formula, space group, expt., functional, result
YVO4, I41/amd, "refractive index = 1.93 (single crystal, in the basal plane), refractive index = 2.1652 (at 1064 nm, along c, minimum deviation)", r²SCAN shifted to the HSE06 gap, ordinary-ray index of refraction at a wavelength of 589 nm 2.01; n_c(589 nm) 2.20
Ga2ScTlBr6, R3, -, r²SCAN+rVV10 shifted to the HSE06 gap, ordinary-ray index of refraction at a wavelength of 589 nm 2.27; n_c(589 nm) 2.20
Li2MgGeS4, Pmn21, -, r²SCAN shifted to the HSE06 gap, refractive index along the a axis at 589 nm 2.11; refractive index n_b at 589 nm 2.11; n_c(589 nm) 2.13
Ga2O3, P63/mmc, "Ga2O3 (C2/m): refractive index = 1.93; Ga2O3 (β, C2/m): refractive index = 1.95 (at 589 nm)", r²SCAN shifted to the HSE06 gap, ordinary-ray index of refraction at a wavelength of 589 nm 1.95; n_c(589 nm) 1.91
AlSiP, R3m, -, r²SCAN shifted to the HSE06 gap, ordinary-ray index of refraction at a wavelength of 589 nm 3.25; n_c(589 nm) 3.32
CuCa2NSe, P4/mmm, -, r²SCAN shifted to the HSE06 gap, ordinary-ray index of refraction at a wavelength of 589 nm 2.68; n_c(589 nm) 2.97
PbSrBr4, P2/m, -, r²SCAN+rVV10 shifted to the HSE06 gap, refractive index along the a axis at 589 nm 1.97; n_c(589 nm) 2.06; refractive index n_b at 589 nm 2.06
C16H20N2O2, P1, -, r²SCAN+rVV10 shifted to the HSE06 gap, index of refraction at 54° to the a-axis for a wavelength of 589 nm 1.62; principal refractive index at 589 nm (axis inclined 38° to c) 1.74; refractive index at 589 nm for light polarized at 45° to b 1.80